DFT results

cubic lead hafnate | SevenNet-0 (machine-learned potential) | volume: 14.4 Å^3/atom [measured: PbHfO3 (Pbam): volume = 14.10 Å³/atom (100 K, diffraction)]
CsCl-type plutonium monotelluride | BLYP | elastic tensor component C12: 24.98 GPa | elastic tensor component C44: 16.27 GPa | largest on-site spin moment: 5.657 μB | ν_VRH: 0.299 | vL (polycrystal): 2.674 km/s | S-wave velocity of the polycrystalline material: 1.431 km/s
monoclinic Bi2Ge2Se7 (C2/m, #12) | r²SCAN | median energy of optical excitations: 1.992 eV
tetragonal TaNbMn2Ni4 (P4/mmm, #123), uniaxial strain ε = -1% along [001] | PBEsol+DMFT | computed electronic band gap: 0.00 eV
HfTiIr6 (Fm-3m) | MS1 (remark: doubtful: it includes the strain energy of another functional's geometry) | enthalpy of formation: -0.77 eV/atom
monoclinic Ca3Cd4In2 (C2/m, #12), in the unit cell of Ca3Ag4In2 | r²SCAN | electronic density of states near the Fermi level (within about 0.2 eV): 0.372 states/eV per atom
monoclinic Co2NiCu3Sn2 (Pm, #6) | SevenNet-0 (machine-learned potential) | enthalpy of formation: 0.00 eV/atom
triclinic C7H7BrN2S (P-1, #2), pressurized to 3 GPa | rVV10 | volume: 10.1 Å^3/atom [measured: C7H7BrN2S (P-1) at ambient pressure: volume = 11.90 Å³/atom (100 K, diffraction)]
tetragonal Ti4PdCu (P4/mmm, #123) | EAM (force field) (remark: doubtful: it relaxed to a cell whose proportions differ from the given one's by over 8%) | isotropic shear modulus μ (Hill approximation): 31.22 GPa | VRH-averaged elastic modulus E: 86.23 GPa | elastic tensor component C11: 131.2 GPa | elastic tensor component C12: 108.3 GPa | elastic tensor component C13: 121.2 GPa | elastic tensor component C33: 136.4 GPa
triclinic SbAsTe3 (P1, #1) | r²SCAN | enthalpy of formation: -0.03 eV/atom
orthorhombic Co6GaAl5 (Cmmm, #65), +1% (001) biaxial strain | HSE | electronic density of states near the Fermi level (within about 0.4 eV): 0.270 states/eV per atom | energy relative to the unstrained structure: 2.796 meV per atom | mean in-plane stress σ∥ (positive = tensile): 4.026 GPa
Mg3ZnIn2P2N8 (P1) | AM05 (remark: doubtful: it includes the strain energy of another functional's geometry) | enthalpy of formation: -0.75 eV/atom
TiS2, sheet | DFT-LDA (remark: without LO-TO splitting) | ω_max(Γ): 390 cm⁻¹
triclinic SrCaPdNiAs4 (P1, #1), uniaxial strain ε = +1% along [100] | r²SCAN | lattice parameter a: 6.357 Å | lattice parameter b: 6.266 Å | lattice parameter c: 8.539 Å | density: 5.989 g/cm3 | mean distance to the closest neighbouring atom: 2.611 Å | minimum first-shell distance around Ca: 3.121 Å
C14 ZrMn2 (P63/mmc), spins ferromagnetic | DFT-LDA | electronic density of states near the Fermi level (within about 0.4 eV): 1.259 states/eV per atom | spin polarisation near the Fermi level: 11.33 % | largest on-site spin moment: 0.939 μB
tetragonal SrCu2S2 (I4/mmm, #139) | optB88-vdW (remark: without LO-TO splitting) | ω_max(Γ): 296 cm⁻¹